Compound; Space group; Functional; Result; observed
rhombohedral Ni3Se2; -; GGA-PBEsol; cell volume per atom 14.5 Å³/atom; volume = 15.22 Å³/atom (diffraction)
RhLiNa2H6; #225; HSE06 hybrid DFT; electron effective mass m* 0.66 mₑ; -